Computed values

[r²SCAN] Rh3In4 [R-3m]: formation energy = -0.49 eV atom⁻¹
[PET-OMat-S (machine-learned potential)] TiNb2Ge6 [C222]: formation energy = -0.37 eV atom⁻¹
[GGA-PBEsol] RuAl2 [I4/mmm]: formation energy = -0.66 eV atom⁻¹
[GGA-PBEsol] CaGe3 [I4/mmm]: formation energy = -0.34 eV atom⁻¹
[GGA-PBEsol] MgCdCu3Ga [P63mc]: formation energy = -0.19 eV atom⁻¹
[HSE] PtCu2Ni4 [P-1] (remark: doubtful: it includes the strain energy of another functional's geometry): formation energy = -0.12 eV atom⁻¹
[LDA] In4Ga2PAs5 [Pm] (remark: doubtful: it includes the strain energy of another functional's geometry): formation energy = -0.23 eV atom⁻¹
[HSE] Pd2GaS3 [Cm] (remark: doubtful: it includes the strain energy of another functional's geometry): formation energy = -0.52 eV atom⁻¹
[optB88-vdW] Sc6Te3S2 [C2]: formation energy = -1.35 eV atom⁻¹
[HSE] HfNbCoSi2 [C2/m] (remark: doubtful: it includes the strain energy of another functional's geometry): formation energy = -0.72 eV atom⁻¹
[optPBE-vdW] HfTi2Ge2 [P4/mbm] (remark: doubtful: it includes the strain energy of another functional's geometry): formation energy = -0.61 eV atom⁻¹
[LDA] Ta3NbMo4 [Im-3m] (remark: doubtful: it includes the strain energy of another functional's geometry): formation energy = -0.15 eV atom⁻¹
[LDA] ZrSSe [Cm] (remark: doubtful: it includes the strain energy of another functional's geometry): formation energy = -1.62 eV atom⁻¹
[PET-MAD-S 1.6 (machine-learned potential)] Y3Rh2AuIn3 [P-62m]: formation energy = -0.83 eV atom⁻¹
[HSE] Sr2As5P [Cm] (remark: doubtful: it includes the strain energy of another functional's geometry): formation energy = -0.69 eV atom⁻¹
[r²SCAN] HfPtZn [P-62m]: formation energy = -0.87 eV atom⁻¹
[HSE] MgPt3 [Cmmm]: formation energy = -0.63 eV atom⁻¹ [expt.: MgPt3 (Pm-3m): formation enthalpy = -178 kJ/mol (powder, 298 K, solution calorimetry in tin)]
[GGA-PBEsol] Fr4RbBr5 [Immm]: formation energy = -1.82 eV atom⁻¹
[TPSS] CsAu2P [Cmcm]: formation energy = -0.32 eV atom⁻¹
[LDA] CaMg5P4 [P-3m1] (remark: doubtful: it includes the strain energy of another functional's geometry): formation energy = -0.84 eV atom⁻¹
[SCAN+rVV10] InGaGe2Te6 [P312]: formation energy = -0.14 eV atom⁻¹
[r2SCAN+D3(BJ)] HfZr2S2Te4 [Cm]: formation energy = -1.30 eV atom⁻¹
[r²SCAN] YSc6N7 [Immm]: formation energy = -2.13 eV atom⁻¹
[r²SCAN] V4Ru4Ir5 [I4/m]: formation energy = -0.35 eV atom⁻¹
[TM] Y2Pd6Sb3 [P-62m] (remark: doubtful: it includes the strain energy of another functional's geometry): formation energy = -0.68 eV atom⁻¹
[LDA] tetragonal antiperovskite Li2HOCl, nanosheet, 1-layer slab: formation energy = -1.77 eV atom⁻¹
[HSE] Zr4Ni8AlGaSb2 [C2/m]: formation energy = -0.66 eV atom⁻¹
[GGA-PBEsol] Hf4NiPd7Sn4 [P-43m]: formation energy = -0.70 eV atom⁻¹
[WC] Sn2ZnO3 [Pmn21] (remark: doubtful: it includes the strain energy of another functional's geometry): formation energy = -1.20 eV atom⁻¹
[r2SCAN+SOC] YZrGe [P4/nmm] (remark: doubtful: it includes the strain energy of another functional's geometry): formation energy = -0.83 eV atom⁻¹
[GGA-PBEsol] Cd3ZnS3Se [Cm]: formation energy = -0.64 eV atom⁻¹
[MACE-MPA-0 (machine-learned potential)] BaSrZr2O6 [I-42m]: formation energy = -3.38 eV atom⁻¹